Simulation summary

BaCa₂As₂O₈ in R-3 by HSE06 hybrid DFT → calculated E_g 6.1 eV
EuI3 in Cmcm, (041) surface by r2SCAN+rVV10 → work function Φ 6.4 eV
Gd2Pt in Pnma by r2SCAN meta-GGA (remark: the magnetic order is undecided) → net magnetic moment μ 5.1 Bohr magnetons per atom
scandium zirconium titanium nitride Sc₂ZrTi₂N₆ in Cmcm by r2SCAN meta-GGA → mass density 5.06 g/cm³, energy relative to the most stable decomposition products 46 meV atom⁻¹, cohesive energy per atom 6.57 eV per atom
magnesium zinc sulfide MgZnS₂ in Pna2₁ by r2SCAN+rVV10 → mass density 3.05 g/cm³, energy relative to the most stable decomposition products 38 meV atom⁻¹, cohesive energy per atom 3.71 eV per atom
intermetallic SmIrIn₂ in Cmcm, (010)-oriented surface by r2SCAN meta-GGA (remark: on (010), with the saddle 0.47 eV below the gas) → ΔE‡_diss from H₂O(g) (r²SCAN) 0.00 eV
cadmium manganese telluride Cd₃MnTe₄ in Pmm2 by r2SCAN+rVV10 → mean atomic volume 34 Å³/atom
TlF3 in Pnma by r2SCAN+rVV10 → mean atomic volume 12 Å³/atom [experiment: volume 12.40 Å³/atom (diffraction)]
La₃SiCl₃ in I4₁32 by r2SCAN+rVV10 → bulk modulus 36 GPa
BiTbCaSrO₆ in P2₁ by HSE06 hybrid DFT (remark: 4f levels left out) → calculated minimum direct band gap 4.00 eV
AlNaSiO₄ in P2₁3 by a fit to the RPA's screening (on r2SCAN's bands) → screening wavenumber 1.32 Å⁻¹
Sb17S27 in P1 by r2SCAN+rVV10 (remark: the magnetic order is undecided) → net magnetic moment μ 0.0 Bohr magnetons per atom
Bi₂ErO₄I in P4/mmm by HSE06 hybrid DFT (remark: 4f levels left out) → calculated minimum direct band gap 2.72 eV
holmium gallium sulfide Ho₃GaS₆ in Cmc2₁ by r2SCAN+rVV10 → modulus of rigidity (G) 36 GPa, Young modulus 92 GPa
cerium cobalt germanide CeCo₂Ge₂ in I4/mmm, (001)-oriented surface by r2SCAN meta-GGA → surface energy σ 1.4 J m-2
Sc3CdN in Pm-3m, (110) surface by r2SCAN meta-GGA → work function Φ 2.7 eV
intermetallic Sc₂TiPt₃ in P4/mmm by r2SCAN meta-GGA → calculated E_g 0.0 eV
SrZn2Te3 in Cc by r2SCAN+rVV10 → mass density 5.25 g/cm³, energy relative to the most stable decomposition products 143 meV atom⁻¹, cohesive energy per atom 3.03 eV per atom
intermetallic LiSc₆Ir₅ in Immm by r2SCAN meta-GGA → E_form -1.0 eV per atom
Ni7InSi16 in Fm-3m, dilute In solute by r2SCAN meta-GGA (remark: with the In on Si) → impurity solution enthalpy 0.68 eV, E_sol(dopant) at the solubility limit 0.68 eV, dopant relaxation volume 8.7 Å³, solute-vacancy binding energy 0.14 eV
stannite InZn₂CuSe₄ by HSE06 hybrid DFT → calculated minimum direct band gap 1.44 eV, calculated band gap with SOC 1.34 eV, mass density 5.40 g/cm³, energy relative to the most stable decomposition products 4 meV atom⁻¹
Zn₄Cd₄Mg₈OS₁₅ in Cm by r2SCANh → calculated E_g 3.1 eV
GdPd in Cmcm by r2SCAN meta-GGA → modulus of rigidity (G) 23 GPa, Young modulus 64 GPa
hafnium zirconium silicide HfZr₁₆Si₇ in I422 by r2SCAN meta-GGA → E_form -0.7 eV per atom